When pyrochlore scandium pyrosilicate [Fd-3m] (-2% isotropic strain within the (111) plane) is calculated with r2SCAN meta-GGA, the cell volume per atom is 8.9 Å³/atom. When unstrained Sc2Si2O7 (C2/m) is measured, the volume is 11.47 Å³/atom (diffraction). When MgLaPt2Al2 [P-3m1] is calculated with DFT-LDA, the cell volume per atom is 18.9 Å³/atom. When ordered GeSe0.5Te0.5 [R3m] (uniaxially strained by +3% along [1-100]) is calculated with DFT-LDA, the cell volume per atom is 25.1 Å³/atom. We ran r2SCAN+D4 on magnesium metasilicate post-perovskite and found that its cell volume per atom is 8.1 Å³/atom. As measured, MgSiO3 (Pbca) has a volume of 10.41 Å³/atom (diffraction). When Ag4TiTe4 [I-42m] is calculated with GGA-PBEsol, the cell volume per atom is 28.0 Å³/atom. When Co2NiSi3P6 [C2] (at 8 GPa) is calculated with r2SCAN meta-GGA, the cell volume per atom is 15.5 Å³/atom. When Ti2CoGa3 [P4/mmm] is calculated with SOGGA, the cell volume per atom is 13.8 Å³/atom. We ran GGA-PBEsol on Lu2Mn3NiGe4 [C222] and found that its cell volume per atom is 15.5 Å³/atom. We ran r2SCAN+D3(BJ)-ATM on In5Ga2P5As2 [R3m] (at a pressure of 2 GPa) and found that its cell volume per atom is 24.0 Å³/atom. When magnesium boronitride (Mg3BN3) [P4/mmm] (+3% isotropic strain within the (001) plane) is calculated with HSE06 hybrid DFT, the cell volume per atom is 11.2 Å³/atom. In experiments on unstrained Mg3BN3 (P63/mmc), the volume is 12.46 Å³/atom (diffraction). We ran OFR2 on Ca2MgTeO6 [C2/m] and found that its cell volume per atom is 11.7 Å³/atom. When SrSi4O9 [C2] is calculated with vdW-DF2, the cell volume per atom is 11.7 Å³/atom.